Simulation summary

formula, symmetry, case, method, remark, result, experiment
NbSi₅C₅Sn, Pm, -, SevenNet-l3i5 (machine-learned potential), -, volume 13 Å³ per atom, -
TiAg3, Pm-3m, -, PBE, -, elastic constant C12 88.35 GPa; elastic constant C44 39.11 GPa; Poisson's ratio (Hill average) 0.400, -
trigonal elemental selenium, P3₂21, "uniaxial strain ∥ [112̄0]: -2.25%, transverse dimensions constant", revPBE+D3, -, lowest optical phonon at the zone centre (negative if imaginary) 112.0 cm⁻¹, -
NbSeTe, P3m1, +1.5% isotropic strain within the (0001) plane, optB86b-vdW, doubtful, density of states within about 0.4 eV of the Fermi level 0.757 states/eV per atom, -
BaAlGeH, P3m1, uniaxial [0001] strain of -0.75%, PBEsol, -, theoretical smallest direct gap 1.178 eV, -
rutile germanium oxide, P4₂/mnm, +1% isotropic strain within the (001) plane, PBEsol, -, volume 10 Å³ per atom, unstrained GeO2 (P42/mnm): volume = 9.23 Å³/atom (diffraction)
YInN2, R-3m, -, PET-OMAD-S+D3(BJ) (machine-learned potential), -, shear modulus (Hill average) 93.79 GPa; Young's modulus (Hill average) 238.0 GPa; elastic constant C11 329.0 GPa; elastic constant C12 114.6 GPa; elastic constant C13 94.59 GPa; elastic constant C33 285.7 GPa, -
Sn3WO8, P2, -, r2SCAN+rVV10, -, theoretical smallest direct gap 1.251 eV, -
BaSrRu₂O₆, Fm3̄m, -, LAK, "doubtful: the cells may be in different spin or electronic states, so their differences needn't come from the stated change", volume 13 Å³ per atom, -
Ir₃Pt, Pm3̄m, -, r2SCAN, -, bulk modulus 350 GPa, -
CdSn₃O₄, P4mm, -, LDA, -, energy of formation -1.3 eV per atom, -
YPb₂Ge₂, P3̄m1, -, r2SCAN, -, density of states within about 0.2 eV of the Fermi level 0.340 states/eV per atom, -
Ba₃SnS₅, I4/mcm, -, revPBE, -, hole mass (harmonic mean over directions) 0.788 m_e, -
Ag₂CuAl, P6̄m2, at a pressure of 4 GPa, r2SCAN, -, volume 15 Å³ per atom, -
perovskite-type rubidium niobate, Amm2, -3% isotropic strain within the (001) plane, PBE, -, volume 14 Å³ per atom, "unstrained RbNbO3 (Amm2): volume = 13.63 Å³/atom (300 K, diffraction)"
Li₃Ga, Fm3̄m, -, PW91, -, energy of formation -0.2 eV per atom, -
Li₅TaO₅, C2/m, -, vdW-DF-cx, doubtful, hole mass (harmonic mean over directions) 1.886 m_e, -
Ta3As5, Pmmm, -, PBEsol+SOC, -, density of states within about 0.2 eV of the Fermi level 0.584 states/eV per atom, -
Cu3GaN, Pm-3m, at 10 GPa, r2SCAN, -, lattice constant a 3.855 Å; density 7.954 g/cm³; mean distance to the nearest neighbour 2.087 Å; shortest distance from N to its first shell of neighbours 1.927 Å; longest distance from N to its first shell of neighbours 1.927 Å; change in volume -6.214 %, -
Pb₂TiSnO₆, Pmm2, -, PBE, -, theoretical smallest direct gap 2.247 eV, -
InGaP2, P3m1, +1.5% biaxial strain in the (0001) plane, vdW-DF, doubtful: the gap is so narrow that the bands may be inverted, hole mass (harmonic mean over directions) 0.071 m_e, -
Mn₂FeNi₃, Pmmm, uniaxial [100] strain of -3%, vdW-DF-cx, -, net moment 0.9 μB per atom, -
CdMg₃O₄, P4̄m2, -, PBE, -, density 3.893 g/cm³; mean distance to the nearest neighbour 2.025 Å; lattice constant a 3.344 Å; lattice constant c 9.512 Å; mean distance from the Mg site to its 4 nearest neighbours 2.001 Å, -
lonsdaleite-type elemental tin, -, -, PET-MAD-S 1.6 (machine-learned potential), -, shear modulus (Hill average) 20.07 GPa; Young's modulus (Hill average) 51.36 GPa; elastic constant C11 68.50 GPa; elastic constant C12 28.38 GPa; elastic constant C13 19.41 GPa; elastic constant C33 78.35 GPa, "Sn (I41/amd): Young's modulus = 55 GPa (298 K); Sn (β, I41/amd): shear modulus = 18 GPa"
Au6CSi2, P-62m, at 16 GPa, PBEsol, -, density of states within about 0.2 eV of the Fermi level 0.402 states/eV per atom, -
Ge₂Y₂Te₅, P3̄m1, +1.5% isotropic strain within the (0001) plane, LDA, -, "energy relative to the unstrained cell 3.420 meV/atom; mean in-plane stress, positive in tension 1.210 GPa", -
In₂PAs, P4̄m2, -, revPBE, -, volume 28 Å³ per atom, -
cubic rubidium nickel trifluoride, -, -, PBE, -, density 4.759 g/cm³; mean distance to the nearest neighbour 2.233 Å; lattice constant a 4.125 Å; mean distance from the Rb site to its 12 nearest neighbours 2.917 Å, "a = 4.074 Å; RbNiF3 (6H, P63/mmc): density = 4.742 g/cm³ (single crystal, X-ray density, X-ray diffraction)"
Fe₅ZnO₈, F4̄3m, "uniaxial strain ∥ [111]: +1%, transverse dimensions constant", PBEsol, not the ground state, "density of states within about 0.4 eV of the Fermi level 0.761 states/eV per atom; spin polarisation near the Fermi level -94.34 %; largest spin moment on one atom 3.378 μB; energy relative to the unstrained cell 0.679 meV/atom; uniaxial stress, positive in tension 2.765 GPa", -
BiSbSTe2, -, sheet, HSEsol, -, theoretical smallest direct gap 1.326 eV, -
chalcopyrite CuInSe2, I-42d, -0.5% biaxial strain in the (110) plane, PBE, -, volume 25 Å³ per atom, "unstrained CuInSe2 (I-42d): volume = 24.30 Å³/atom (293 K, diffraction)"
Hf₂SnGeO₈, P2/m, -, PBEsol, -, volume 12 Å³ per atom, -